DFT results

Compound  Symmetry  System  Functional  Result  observed
In₂PSb (112̄0) surface  R3m  4.4 Å thick film  PBEsol  electron affinity 3.63 eV  -
BaCaZnN₂  Cmcm  -  PBE  m_h* (harmonic average over directions) 0.872 m_0; ω_max(Γ) of the simulation cell 659.2 cm^-1  -
SnGe₄S₇Se₃  -  sheet  PET-OMat-S (machine-learned potential)  alloy formation energy referenced to the corresponding Sn₅S₇Se₃ and Ge₅S₇Se₃ sheets 11.07 meV/atom  -
hexagonal Na3P  P63/mmc  (0001) surface, 4.4 Å film  r²SCAN  electron affinity 1.81 eV  -
InGa₂N₃ (100) surface  Cmc2₁  14.9 Å thick film  PBEsol  electron affinity 4.94 eV  -
fcc palladium  -  Ag on a lattice site, substitution level 1/27  PBE  a 3.951 Å; mean dopant-site bond length (CN = 12) 2.800 Å; volume change per atom 0.529 %  -
rock-salt RbCl  Fm-3m  (001) surface, 16.3 Å film  SevenNet-l3i5 (machine-learned potential)  surface energy per unit area 0.10 J/m²  -
bcc Fe  Im-3m  (001) surface, 5.7 Å film  PET-OMat-S (machine-learned potential)  surface energy per unit area 2.65 J/m²  Fe (bcc, Im-3m): mean surface energy = 2.1 J/m²
TaVO5  P21/m  (010) surface, 3.7 Å film  PBEsol  ⟨d_NN⟩ 1.763 Å; film thickness (nucleus to nucleus) 2.207 Å; smallest interatomic separation 1.624 Å  -
ZnAs  Pbca  -  PBE  a 5.751 Å; lattice constant b 7.330 Å; unit cell dimension c 7.645 Å  a = 5.679, b = 7.277, c = 7.559 Å (powder, X-ray diffraction, on the paper's own axes)
anti-rutile dititanium nitride (100) surface  -  7.4 Å thick film  PBEsol  surface energy per unit area 3.03 J/m²  -
Cu  Fm-3m  -  PBEsol  cell volume per atom 11.4 Å^3/atom  volume = 11.50 Å³/atom (diffraction)